DFT results

Cd₃S₂Se [Imm2], (010) surface, 12.6 Å film
functional: TPSS
remark: doubtful: it includes the strain energy of another functional's geometry
specific surface energy: 0.34 J/m^2

ordered CoGe₀.₅Si₀.₅ [P2₁]
functional: DFT (PBEsol)
cell parameter a: 4.475 Å
b-axis lattice constant: 4.476 Å
unit cell dimension c: 4.486 Å
mass per unit volume: 8.079 g cm⁻³
mean nearest-neighbour (NN) spacing: 2.321 Å
interaxial angle β in the conventional cell: 90.53 deg

chalcopyrite-type ZnSnSb₂, (110) surface, 6.6 Å film
functional: DFT (PBE)
remark: doubtful: it includes the strain energy of another functional's geometry
specific surface energy: 0.44 J/m^2

ZrN [Immm]
functional: DFT (PBEsol)
density of states within about 0.4 eV of the Fermi energy: 0.325 states/eV per atom
Drude plasma energy ħω_p averaged over directions: 8.898 eV
directionally averaged resistivity–mean free path product: 6.619 10⁻¹⁶ Ω m²
measured: ZrN (Fm-3m): plasma energy = 7.66 eV (film, 295 K, Drude-Lorentz fit to published optical spectra)

Nb₃S₃TeSe₂, sheet
functional: DFT (PBEsol)
remark: doubtful: the average over energy may be far from the value at the Fermi level itself, and can even change the other way
density of states within about 0.4 eV of the Fermi energy: 0.714 states/eV per atom

SrCuP [P6₃/mmc], substitutional Ge impurity at the P site (Ge_P), 1 in 8
functional: DFT (PBEsol)
density of states within about 0.4 eV of the Fermi energy: 0.184 states/eV per atom

SrAl₄ [I4/mmm]
functional: DFT-LDA
density of states within about 0.4 eV of the Fermi energy: 0.283 states/eV per atom

EuFe₂As₂ [I4/mmm], (101) surface, 7.4 Å film
functional: DFT (PBEsol)
E_vac − EF: 4.53 eV